DFT results

* LaCdPSe (R-3m): HSE06 hybrid DFT calculated minimum direct band gap 1.465 eV
* KCdCO3F (P-6m2), at 6 GPa: HSE06@PBE calculated minimum direct band gap 4.154 eV; vs experimental value: KCdCO3F (P-6m2) at ambient pressure: optical gap = 5.11 eV (powder, diffuse reflectance)
* GeBi₂Sb₂Te₇ (#164), uniaxial strain ε = -2.25% along [112̄0]: rev-vdW-DF2 calculated minimum direct band gap 0.202 eV
* LiHg2TlTe4 (I-42m): HSE06 hybrid DFT calculated minimum direct band gap 0.775 eV